Within HSEsol, tetragonal NaLiH2 in No. 123 (-1% biaxial strain in the (001) plane) is found to have a theoretical smallest direct gap of 4.913 eV.
trigonal Ge2Y2Te5 in No. 164 was studied in r2SCAN+rVV10, where its theoretical smallest direct gap equals 1.028 eV.
cubic cesium germanium iodide in No. 221 was studied in r2SCAN (remark: doubtful: differences from other cells or methods may come from unequal k-meshes, smearings or other settings), where its theoretical smallest direct gap equals 0.631 eV. As measured, CsGeI3 (R3m) has a band gap of 1.6 eV.
SnSi3O8 in Cmmm was studied in HSE06@PBE, where its theoretical smallest direct gap equals 5.037 eV.
A freestanding sheet of Hf2TeSeS2 was studied in HSE06@PBE, where its theoretical smallest direct gap equals 1.532 eV.
Within GFN1-xTB (tight binding), trigonal platinum disulfide (PtS2) in No. 164 (+0.8% uniaxial strain along [1-100]) (remark: doubtful: the gap is so narrow that the bands may be crossed or inverted) is found to have a theoretical smallest direct gap of 0.490 eV.
monoclinic InGaPAs in No. 8 (-2.25% biaxial strain in the (001) plane) was studied in HSE06@PBE, where its theoretical smallest direct gap equals 0.861 eV.
tetragonal LaYAl2O6 in No. 123 was studied in optB88-vdW, where its theoretical smallest direct gap equals 3.605 eV.
Within PBEsol+D3(BJ), SnO in Pmn21 (+1% uniaxial strain along [001]) is found to have a theoretical smallest direct gap of 1.812 eV. When unstrained SnO (P4/nmm) is measured, the smallest direct gap is 2.5 eV.
Within HSEsol, rhombohedral magnesium germanium nitride (MgGeN2) in No. 166 (-1.6% uniaxial strain along [0001]) is found to have a theoretical smallest direct gap of 3.971 eV. Experimentally, MgGeN2 (Pna21) has a band gap of 4.28 eV (film, optical transmittance).
Within HSE06@PBE, tetragonal InBP2 in No. 115 is found to have a theoretical smallest direct gap of 1.165 eV.
trigonal K3Cl2Br in No. 164 (+2% biaxial strain in the (0001) plane) was studied in PBEsol, where its theoretical smallest direct gap equals 4.867 eV.